K3Sb2Cl9 in P321 by DFT (PBEsol) -> volume 32.0 Å³/atom
Ag in I4/mmm by GFN1-xTB (tight binding) -> volume 19.1 Å³/atom [lab value: Ag (Fm-3m): volume = 16.87 Å³/atom (diffraction)]
3C-SiC, at 10 GPa by DFT-LDA -> volume 9.7 Å³/atom [lab value: SiC (F-43m) at ambient pressure: volume = 10.35 Å³/atom (diffraction)]
LiAg2SbI6 in P4/m by SevenNet-l3i5+D3(BJ) (machine-learned potential) -> volume 34.6 Å³/atom
Au in Fm-3m by rSCAN -> volume 17.5 Å³/atom [lab value: volume = 16.96 Å³/atom (diffraction)]
Fe5Co2Pt3 in P4/mmm by MACE-MPA-0 (machine-learned potential) -> volume 13.2 Å³/atom
GeHf3O8 in Pmmm by DFT (PBEsol) -> volume 11.7 Å³/atom
TaGe in F-43m by rVV10 -> volume 25.4 Å³/atom